Computed values

HfAg2 [#129] (at 2.5 GPa) was studied in TM, where its volume equals 18.1 Å³ per atom.

orthorhombic tridymite (SiO2) [#20] (at 1.5 GPa) was studied in r²SCAN, where its volume equals 13.9 Å³ per atom. In experiments on SiO2 (C2221) at ambient pressure, the volume is 15.08 Å³/atom (diffraction).

Within HSEsol, CrB-type YGe (+1.6% (001) biaxial strain, out-of-plane dimension fixed) is found to have a lowest optical phonon at the zone centre (negative if imaginary) of 108.3 cm⁻¹.

Within r²SCAN, beta-MgAgSb (+2.25% (100) biaxial strain, out-of-plane dimension fixed) is found to have a mean distance to the nearest neighbour of 2.939 Å, a shortest distance from Ag to its first shell of neighbours of 2.943 Å and a longest distance from Ag to its first shell of neighbours of 3.144 Å.